DFT results

r2SCAN+rVV10 predicts that RuInGa2 [P-421m, #113] has a bulk modulus K of 117 GPa.
r²SCAN gives LiCaTiTaO6 [R3, #146] a bulk modulus K of 137 GPa.
r2SCAN+rVV10 predicts that Tl2Hg3S4 [C2/c, #15] has a bulk modulus K of 28 GPa.
r²SCAN gives CaMgMn2O4 [R-3m, #166] a bulk modulus K of 149 GPa.
r2SCAN+rVV10 predicts that Tb3HfS6 [P21/m, #11] has a bulk modulus K of 103 GPa.
r2SCAN+U predicts that Bi4Ni2O9 [P21/c, #14] has a bulk modulus K of 133 GPa.
r²SCAN gives PaTcGe [P-62m] a bulk modulus K of 173 GPa.
r²SCAN gives Ti2Ag5B2 [P-3m1, #164] a bulk modulus K of 123 GPa.
r2SCAN+rVV10 predicts that ZrTiO4 [P21] has a bulk modulus K of 166 GPa. Experiment gives ZrTiO4 (columbite-type (alpha-PbO2), disordered cations, Pbcn) a bulk modulus of 144 GPa (ceramic, 300 K, high-pressure x-ray diffraction).
r2SCAN+rVV10 gives In2AlSb3 [I-4m2] a bulk modulus K of 50 GPa.
r²SCAN gives CoS [F-43m] a bulk modulus K of 69 GPa.
r2SCAN+rVV10 gives Tl2Cd3Te4 [Pnma, #62] a bulk modulus K of 27 GPa.
r²SCAN predicts that SrYZr2N4 [R-3m] has a bulk modulus K of 186 GPa.
r2SCAN+U gives Mg5Ni8O13 [P3, #143] a bulk modulus K of 194 GPa.
r²SCAN gives SrCaTi2Pd4Sb4 [I-4] a bulk modulus K of 89 GPa.
r2SCAN+U predicts that PtVO4 [P-421m, #113] has a bulk modulus K of 262 GPa.
r²SCAN predicts that Sc2ZnB6 [Cmmm, #65] has a bulk modulus K of 185 GPa.
r²SCAN predicts that SrPt2Ge2 [P21/c] has a bulk modulus K of 110 GPa.
r²SCAN gives MgZnSc6Ti8N16 [P222, #16] a bulk modulus K of 246 GPa.
r²SCAN gives PtGeO4 [P2/m, #10] a bulk modulus K of 249 GPa.
r²SCAN predicts that TaCo3 [P63/mmc, #194] has a bulk modulus K of 213 GPa.
r2SCAN+rVV10 gives Cd4Te3Se [P-43m, #215] a bulk modulus K of 45 GPa.
r2SCAN+rVV10 predicts that Ag4CuI5 [I-4, #82] has a bulk modulus K of 35 GPa.
r2SCAN+D4 predicts that platinum ditelluride [P-3m1, #164] has a bulk modulus K of 53 GPa.